Simulation summary

According to WC, a Sc atom occupying a Co lattice site in Heusler MnCo$_2$Si (Fm$\bar{3}$m) (on 1 of 16 sublattice sites) has a net spin moment of the cell of 39.96 μB and a largest spin moment on one atom of 3.086 μB. According to HSE, a lutetium atom occupying a barium lattice site (Lu_{Ba}) in 2H-BaNiO3 (1 of 6 replaced) has a lattice constant a of 5.583 Å, a lattice constant c of 4.838 Å and a change in volume per atom of -0.501 %. According to v2-sregTM, a Sn atom occupying a Ga lattice site in MoMnGaC (P$\bar{3}$m1) (on 1 of 8 sublattice sites) has a density of states within about 0.4 eV of the Fermi level of 0.454 states/eV per atom, a spin polarisation near the Fermi level of -31.27 %, a net spin moment of the cell of 17.34 μB and a largest spin moment on one atom of 2.319 μB. At the HSE level, a neutral Cl vacancy (site 1 of 2) in Ag2PbSnCl6 (R3) (30-atom cell, from the pure elements) shows a defect formation energy of 3.0 eV. According to DD-r²SCANH, 2H-CuAlO$_2$ (P6$_3$/mmc) has a computed widest gap near the Fermi level of 3.974 eV and a computed gap between filled and empty levels of 3.974 eV. According to LDA, a neutral Sn vacancy defect (site 3 of 4) in SnGeSSe (Pm) (relative to the pure elements, supercell of 32 atoms) (remark: doubtful) has a defect formation energy of 1.8 eV. At the GGA-PBEsol level, a neutral S vacancy defect (next to 1 Cr and 2 In) in a sheet of InCrS$_3$ (relative to the pure elements, supercell of 20 atoms) (remark: doubtful: this method may have relaxed the cell to another structure than the given one) shows a defect formation energy of 1.6 eV. According to r²SCAN, ordered SrMg$_{0.25}$Zn$_{0.75}$ (Pmm2) has a density of states within about 0.4 eV of the Fermi level of 0.853 states/eV per atom. According to HSE, a Si atom occupying a Mg lattice site in MgVO$_3$ (Cmcm) (on 1 of 6 sublattice sites) has a computed gap between filled and empty levels of 0.707 eV, a net spin moment of the cell of 8 μB and a largest spin moment on one atom of 1.561 μB. According to PET-OMat-S (machine-learned potential), Cu4Al3 (R-3) has an elastic constant C44 of 25.27 GPa and a Poisson's ratio (Hill average) of 0.400. At the GGA-PBEsol level, Sn$_3$PS$_4$F$_3$ (R3) shows a lattice constant a of 12.47 Å and a lattice constant c of 5.541 Å. At the r²SCAN level, ZnSiO$_3$ (R3m) shows a computed widest gap near the Fermi level of 2.806 eV and a computed gap between filled and empty levels of 2.806 eV. At the HSE12 level, Mg$_2$CdZn$_2$O$_5$ (I$\bar{4}$m2) shows a computed widest gap near the Fermi level of 3.202 eV and a computed gap between filled and empty levels of 3.202 eV. At the r²SCAN level, a La atom occupying a W lattice site (site 2 of 2) in gamma-WO$_3$ (on 1 of 8 sublattice sites) shows a lattice constant b of 7.578 Å and a mean distance from the doped site to its 6 nearest neighbours of 2.374 Å. According to optB86b-vdW, L12 VPd$_3$ has a computed band gap of 0.0 eV. At the TPSS level, the (010) surface of KCl2 (C2/m) (4.3 Å film) (remark: doubtful: it includes the strain energy of another functional's geometry) shows a surface energy of 0.2 J/m². At the r²SCAN level, Cs4In2SeCl9 (Cm) (close pair) shows a shortest distance between the two Se atoms of 2.409 Å. According to LDA, a (110)-oriented surface of TiMnRhCo (F$\bar{4}$3m) (d$_{slab}$ = 8.4 Å) has a computed band gap of 0.0 eV. According to MACE-MPA-0 (machine-learned potential), Li11MgNi4Ag2 (Cm) has an energy of formation of 0.0 eV per atom. According to optPBE-vdW, the (11-20) surface of TaVB4 (P6/mmm) (4.6 Å film) has a computed band gap of 0.0 eV. At the HSE12s level, a (11$\bar{2}$0)-oriented surface of LaPdSi (P6$_3$/mmc) (d$_{slab}$ = 8.4 Å) shows a work function of 3.8 eV. According to HISS, a 2D sheet of 14H-PbI$_2$ (P3m1) (4-layer-thick film) has a computed smallest direct gap of 3.219 eV. Measurements on PbI2 (R-3m) find a band gap of 2.8 eV (film, 2 layers, scanning tunnelling spectroscopy). According to GGA-PBEsol, neutral H in an interstitial position in CsAgC$_2$ (P4$_2$/mmc) (relative to the pure elements, supercell of 32 atoms) has a defect formation energy of 1.0 eV. According to BLYP, a Cl atom occupying a S lattice site (next to 4 Ba and 2 La) in Ba$_5$La$_3$S$_8$ (R$\bar{3}$m) (on 1 of 16 sublattice sites) has a density of states within about 0.4 eV of the Fermi level of 0.415 states/eV per atom.